Calculated properties

Task: estimate the WC result for TaRuPd2 [P4/mmm].
Answer: electronic density of states near the Fermi level (within about 0.4 eV) 0.672 states/eV per atom

Task: estimate the DFT-r2SCAN result for Ni substituting for Pt (next to 3 Co, 3 Cu and 6 Pt) in rhombohedral Co2Pt2Cu3 [R3m] (25% Ni substitution).
Answer: electronic density of states near the Fermi level (within about 0.4 eV) 0.672 states/eV per atom, spin polarization near E_F -53.18 %, total magnetic moment per cell 8.535 μB and max. atomic spin moment m_s 2.064 μB

Q: What does DFT-r2SCAN give for Sn substituting for Cu in cubic Ir4Cu3O12 [Im-3] (1-in-6 replacement)?
A: The electronic density of states near the Fermi level (within about 0.4 eV) is 0.612 states/eV per atom.

Task: estimate the MS-PBEl result for A15 V3Au.
Answer: electronic density of states near the Fermi level (within about 0.4 eV) 1.332 states/eV per atom

Task: estimate the DFT-HSE06 result for I substituting for S in famatinite (Cu3SbS4) (1-in-16 replacement).
Answer: electronic density of states near the Fermi level (within about 0.4 eV) 0.084 states/eV per atom

Q: What does DFT (LDA) give for tetragonal YZrBi [I4/mmm]?
A: The electronic density of states near the Fermi level (within about 0.4 eV) is 0.974 states/eV per atom.

Q: What does HSEsol give for D024 TiPd3?
A: The electronic density of states near the Fermi level (within about 0.4 eV) is 0.263 states/eV per atom.

Task: estimate the HISS result for monoclinic Hf2Ti2GeSi7 [C2].
Answer: electronic density of states near the Fermi level (within about 0.4 eV) 0.250 states/eV per atom

Task: estimate the PBEsol+SOC result for L12-ordered CoPt3.
Answer: electronic density of states near the Fermi level (within about 0.4 eV) 1.377 states/eV per atom, max. atomic spin moment m_s 1.902 μB and maximum on-site orbital magnetic moment (absolute value) 0.055 μB
Experiment gives it an ordered moment of 1.64 μB (for Co, polarized neutron diffraction).

Q: What does DFT-r2SCAN give for Se substituting for B in monoclinic Rh2NiInB [P2/m] (1-in-6 replacement)?
A: The electronic density of states near the Fermi level (within about 0.4 eV) is 0.466 states/eV per atom.

Task: estimate the BLYP result for Pb substituting for Sn in trigonal NiCuSn2 [P-3m1] (1-in-18 replacement).
Answer: electronic density of states near the Fermi level (within about 0.4 eV) 0.409 states/eV per atom

Task: estimate the SOGGA result for a neutral Co vacancy (next to 2 Co and 6 Fe) in Fe3Co4 [R3m] (28-atom cell).
Answer: electronic density of states near the Fermi level (within about 0.4 eV) 1.046 states/eV per atom, spin polarization near E_F -61.48 %, total magnetic moment per cell 56.97 μB and max. atomic spin moment m_s 2.672 μB

Q: What does DFT-HSE06 give for LaYRu2Si2 [P4mm]?
A: The electronic density of states near the Fermi level (within about 0.4 eV) is 0.480 states/eV per atom, the Voigt–Reuss–Hill shear modulus is 55.68 GPa, the Hill Young's modulus E_H is 137.9 GPa, the C11 is 222.6 GPa, the C12 is 69.34 GPa and the C13 is 52.87 GPa.

Q: What does DFT-PBEsol give for a neutral Ti-site vacancy in tetragonal Ti2WIn [P4/mmm] (32-atom simulation cell)?
A: The electronic density of states near the Fermi level (within about 0.4 eV) is 0.727 states/eV per atom.

Q: What does TM give for a neutral Ir-site vacancy (8-fold site) in tetragonal RuIr2NiAl4 [P4mm] (32-atom simulation cell)?
A: The electronic density of states near the Fermi level (within about 0.4 eV) is 0.303 states/eV per atom.

Task: estimate the r2SCAN+SOC result for orthorhombic La3Ga4 [Immm].
Answer: electronic density of states near the Fermi level (within about 0.4 eV) 0.720 states/eV per atom

Q: What does DFT-PBEsol give for a neutral Sn-on-Pd antisite (site 2 of 3) in Sr2Pd4Sn3As [P-4m2] (30-atom cell)?
A: The electronic density of states near the Fermi level (within about 0.4 eV) is 0.464 states/eV per atom.

Task: estimate the r2SCAN+rVV10 result for tetragonal YRhBC [P4/nmm].
Answer: electronic density of states near the Fermi level (within about 0.4 eV) 0.425 states/eV per atom

Q: What does v2-sregTM give for tetragonal VMnNi14 [P4/mmm] (remark: doubtful)?
A: The electronic density of states near the Fermi level (within about 0.4 eV) is 1.193 states/eV per atom, the spin polarization near E_F is -37.93 % and the max. atomic spin moment m_s is 3.140 μB.

Task: estimate the DFT-r2SCAN result for a neutral Se antisite on the S site in hexagonal TaW3S2Se6 [P-6m2] (48-atom simulation cell).
Answer: electronic density of states near the Fermi level (within about 0.4 eV) 0.173 states/eV per atom

Task: estimate the vdW-DF3-opt1 result for hcp Al [P63/mmc].
Answer: electronic density of states near the Fermi level (within about 0.4 eV) 0.421 states/eV per atom

Q: What does DFT (LDA) give for tetragonal HfPt6Ag [P4/mmm]?
A: The electronic density of states near the Fermi level (within about 0.4 eV) is 0.787 states/eV per atom.

Task: estimate the optPBE-vdW result for Ti substituting for Ta (site 3 of 3) in ZrTa5Al2C4 [P-3m1] (1 in 20).
Answer: electronic density of states near the Fermi level (within about 0.4 eV) 0.285 states/eV per atom

Task: estimate the DFT-r2SCAN result for a neutral Au interstitial in BaMg2Au2 [I4/mmm] (25-atom cell).
Answer: electronic density of states near the Fermi level (within about 0.4 eV) 0.480 states/eV per atom

Q: What does r2SCAN+rVV10 give for a neutral Al-site vacancy (next to 10 Al) in triclinic LaPdAl11 [P-1] (26-atom simulation cell)?
A: The electronic density of states near the Fermi level (within about 0.4 eV) is 0.401 states/eV per atom.

Q: What does r2SCAN+SOC give for monoclinic ZrTa3Pt2Ge4 [Cm]?
A: The electronic density of states near the Fermi level (within about 0.4 eV) is 0.351 states/eV per atom.

Q: What does DFT-PBEsol give for a neutral La-site vacancy (14-fold site) in tetragonal La5Ga2Sn [I4/mcm] (32-atom simulation cell)?
A: The electronic density of states near the Fermi level (within about 0.4 eV) is 1.187 states/eV per atom.

Q: What does DFT-PBEsol give for Mg substituting for In in rhombohedral Zr2InC [R-3m] (1-in-7 replacement)?
A: The electronic density of states near the Fermi level (within about 0.4 eV) is 0.412 states/eV per atom.

Q: What does DFT (LDA) give for a neutral Ca-site vacancy in tetragonal CaAg2Zn2 [I4/mmm] (25-atom simulation cell)?
A: The electronic density of states near the Fermi level (within about 0.4 eV) is 0.431 states/eV per atom.

Task: estimate the DFT-r2SCAN result for Sb substituting for Ni in tetragonal HfNi2Si2 [I4/mmm] (1-in-10 replacement).
Answer: electronic density of states near the Fermi level (within about 0.4 eV) 0.367 states/eV per atom

Q: What does DFT-HSE06 give for In substituting for Al (11-fold site) in trigonal Ba7Al13 [P-3m1] (1-in-26 replacement)?
A: The electronic density of states near the Fermi level (within about 0.4 eV) is 0.378 states/eV per atom.

Task: estimate the DFT-PBEsol result for tetragonal NiPt3Si4Ge4 [P4/mmm].
Answer: electronic density of states near the Fermi level (within about 0.4 eV) 0.357 states/eV per atom and mixing energy relative to NiSiGe and PtSiGe in the P4/mmm structure 12.75 meV/atom